Computed values

Task: estimate the LDA result for Janus SnSSe (space group P3m1, No. 156).
Answer: compression modulus 38 GPa

Q: What does SevenNet-0 (machine-learned potential) give for Sn2GaCuO6 (space group R3, No. 146)?
A: The compression modulus is 143 GPa.

Task: estimate the LDA result for nickel selenide (NiSe) (space group F-43m, No. 216) (keeping the CuSe lattice).
Answer: compression modulus 67 GPa

Experiment gives HfN (Fm-3m) a bulk modulus of 306 GPa (rock salt).
Task: estimate the rev-vdW-DF2 result for rock salt hafnium nitride (space group Fm-3m, No. 225).
Answer: compression modulus 277 GPa

Q: What does r2SCAN+D3(BJ) give for cubic Sr2Si (space group Fm-3m)?
A: The compression modulus is 33 GPa.

Experiment gives Li2S (Fm-3m) a bulk modulus of 52 GPa.
Task: estimate the PBE result for antifluorite Li2S (space group Fm-3m).
Answer: compression modulus 41 GPa

Q: What does PET-MAD-S 1.6 (machine-learned potential) give for ordered ZrGe0.75Sn0.25 (space group P3m1, No. 156)?
A: The compression modulus is 96 GPa.

Q: What does PET-MAD-S 1.6 (machine-learned potential) give for KNa2S3 (space group Amm2, No. 38)?
A: The compression modulus is 25 GPa.

Task: estimate the SevenNet-l3i5 (machine-learned potential) result for Sr3NbHf2O9 (space group P4/mmm).
Answer: compression modulus 166 GPa

Experimentally, unstrained CoAl (Pm-3m) has a bulk modulus of 162 GPa.
Q: What does r2SCAN+rVV10 give for B2 CoAl (space group Pm-3m) (on the lattice of CoFe)?
A: The compression modulus is 188 GPa.

Q: What does PET-OMat-S (machine-learned potential) give for Co2RuSi6 (space group P-3m1, No. 164)?
A: The compression modulus is 153 GPa.

Task: estimate the PET-OMAD-S (machine-learned potential) result for Au6GaSb (space group Pmm2) (remark: doubtful: it relaxed to a cell whose proportions differ from the given one's by over 8%).
Answer: compression modulus 123 GPa